Simulation summary

Compound  Symmetry  System  experiment  Functional  Remark  Result
BaDyCuSe3  Cmcm  interstitial H  -  the study of a defect (r2SCAN+rVV10, against HSE06's band edges)  -  defect's formation energy in mid-gap, under the growth that favours it 1.90 eV; formation energy of interstitial H⁺ at the valence-band top 1.03 eV
NiTcAsO7  P-3, #147  start: HSE06  -  DFT (HSE06)  -  band gap of the HSE06 run from which G0W0 starts 4.23 eV
VSiO3  C2/c  -  -  hybrid DFT (HSE06)  -  calculated band gap 3.5 eV
manganese telluride MnTe2  Pnnm, #58  -  MnTe2 (Pa-3): volume 27.89 Å³/atom (diffraction)  DFT (r2SCAN)  -  volume 29 Å³ per atom
WAl3  C2/m  (001) surface  -  DFT (r2SCAN)  -  surface energy 1.3 J/m²
Ca5Sn2As6  P2/m  -  -  DFT (r2SCAN)  -  density 4.37 g/cm³; energy above competing phases 10 meV/atom; cohesive energy 3.65 eV/atom
RhZn2Ga intermetallic  Cmme, #67  -  -  r2SCAN+rVV10  -  bulk modulus 157 GPa
AlB2-type TaB2  -  H interstitial  -  DFT (r2SCAN)  -  binding energy of one added H atom -2.64 eV; volume that one added H atom takes up 3.1 Å³; change of the cell's net moment with one H atom added 0.00 μB
Mo9Zn7Al20 intermetallic  C2/m, #12  (023) surface  -  DFT (r2SCAN)  -  work function 4.4 eV
Ti2SiC MAX phase  -  -  -  DFT (r2SCAN)  -  volume 13 Å³ per atom
MgCd3O4  R-3m  -  -  DFT (r2SCAN)  -  shear modulus 62 GPa; Young's modulus 164 GPa
Mg2Sn3Se7S  P213  -  -  r2SCAN+rVV10  -  volume 25 Å³ per atom
paraelectric LiNbO3  R-3c  -  LiNbO3 (R3c): density 4.7 g/cm³ (single crystal, Li-deficient)  r2SCAN+rVV10  -  density 4.66 g/cm³; energy above competing phases 33 meV/atom; cohesive energy 6.19 eV/atom
CsRbWMo2Tc3Sb3Se3  P21/m  -  -  r2SCAN+rVV10  -  bulk modulus 34 GPa
Ca3HgO2(O2)2  C2  -  -  HSEsol  -  net moment 0.0 μB per atom
Co2IrGe3As3  Pc, #7  -  -  DFT (r2SCAN)  the magnetic order is undecided  net moment 0.0 μB per atom